Simulation summary

Within HSE06+D3, monoclinic MoO2 is found to have a spin moment of Mo of 0.49 μB.
Ge2 Mn1 Na2 Se6 (I4/mcm) was studied in GGA-PBE, where its formation energy equals -0.6 eV/atom.
lawsonite (CaAl2Si2O7(OH)2·H2O) (Cmcm) was studied in PBE0, where its theoretical band gap equals 7.9 eV.
Cu1 La1 O1 Se1 (P4/nmm) was studied in revTPSS, where its lattice constant a equals 4.043 Å and its lattice constant c equals 8.649 Å. As measured, it has a = 4.066, c = 8.812 Å.
cochromite (CoCr2O4) was studied in PBE+D3 (remark: D3 may have made this false), where its static dielectric constant equals 18.
Within vdW-DF2, Ge3 La5 (P63/mcm) is found to have a spin moment of La of 0.00 μB.
Ba1 F4 Mg1 (Cmc21) was studied in r²SCAN+rVV10, where its isotropic shear modulus equals 35.7 GPa, its isotropic Young's modulus equals 89.5 GPa, its isotropic Poisson's ratio equals 0.255, its elastic constant C11 equals 147 GPa, its elastic constant C12 equals 33.9 GPa and its elastic constant C13 equals 66.9 GPa. Experiment gives Ba1 F4 Mg1 (Cmc21) a shear modulus of 33.18 GPa (orthorhombic, 293 K, Hill average of measured single-crystal constants, ultrasonic pulse) and a Poisson's ratio of 0.269 (orthorhombic, 293 K, Hill average of measured single-crystal constants, ultrasonic pulse).
demicheleite-(I) (BiSI) was studied in SCAN, where its volume equals 32 Å³/atom. In experiments on BiSI (Pnma), the volume is 29.62 Å³/atom (diffraction).
B2 ScPt was studied in r²SCAN0, where its lattice constant a equals 3.277 Å. As measured, it has a = 3.27 Å (diffraction).
layered LiCoO2 (R-3m) was studied in r²SCANh, where its formation energy equals -1.8 eV/atom. In experiments on it, the formation enthalpy is -679.6 kJ/mol (powder, 300 K).
Within vdW-DF-cx, defect chalcopyrite HgGa2Se4 (I-4) is found to have a lattice constant a of 5.733 Å and a lattice constant c of 10.829 Å. Experimentally, HgGa2Se4 (I-4) has a = 5.715, c = 10.78 Å (defect chalcopyrite, 298 K).
Within HSE, Ge3 Mo5 (P63/mcm) is found to have a magnetic moment of 0.4 μB/atom.
α-WB (I41/amd) was studied in LDA, where its isotropic shear modulus equals 223 GPa, its isotropic Young's modulus equals 558 GPa, its isotropic Poisson's ratio equals 0.253, its elastic constant C11 equals 611 GPa, its elastic constant C12 equals 259 GPa and its elastic constant C13 equals 253 GPa. When WB (β, orthorhombic Bf CrB-type, Cmcm) is measured, the Young's modulus is 608 GPa.
Within G₀W₀@r²SCAN, plus r²SCAN's shift by spin-orbit coupling, Ag2 Ge1 In2 Se6 (Cc) (cell and ions relaxed in r2SCAN+rVV10) is found to have a theoretical least direct gap of 1.49 eV. In the lab, it shows a band gap of 1.62 eV (100 K, optical absorption edge).
rock-salt CsF was studied in vdW-DF3-opt2, where its formation energy equals -2.8 eV/atom. In experiments on it, the formation enthalpy is -553.4 kJ/mol (298.15 K, evaluated thermochemical data).
Al1 Ge1 Na1 (P4/nmm) was studied in vdW-DF3-opt2, where its volume equals 21 Å³/atom. As measured, it has a volume of 21.46 Å³/atom (diffraction).
Ge3 O11 Pb5 (P3) was studied in rev-vdW-DF2, where its theoretical least direct gap equals 2.42 eV. Measurements on Ge3 O11 Pb5 (P3) find a band gap of 3.2 eV (single crystal, approximate).
dolerophanite (Cu2O(SO4)) was studied in r²SCAN0, where its magnetic moment equals 0.2 μB/atom. Experiment gives CuS0.5O2.5 (alloy, C2/m) a saturation moment per atom of 0.0575 μB (along b, 1.5 K, neutron diffraction).
Within revTPSS, Rb3Nb2AsSe11 (Cc) is found to have a volume of 30 Å³/atom. When it is measured, the volume is 29.12 Å³/atom (diffraction).
As1 K1 O5 Ti1 (Pna21) was studied in HSEsol (remark: of the electrons alone, at long wavelengths), where its refractive index equals 1.80 and its birefringence equals 0.0963. Experiment gives it a size of the birefringence of 0.0863 (at 1064 nm).
Within PBE0, Ni1 O4 W1 (P2/c) is found to have a spin moment of Ni of 1.72 μB. In the lab, it shows an ordered moment of 2.25 μB (for Ni, by neutron diffraction, on a single crystal).
Within GGA-PBE, B2 HfCo (Pm-3m) is found to have a volume of 16 Å³/atom. Experimentally, it has a volume of 15.84 Å³/atom (diffraction).
Within r²SCAN, fcc Pd is found to have an elastic constant C44 of 75.5 GPa and an elastic constant C66 of 75.5 GPa. As measured, it has a C44 of 71.73 GPa (fcc, single crystal, 300 K, adiabatic).
Within r²SCAN, L21 Pd2HfGa is found to have a magnetic moment of 0.0 μB/atom.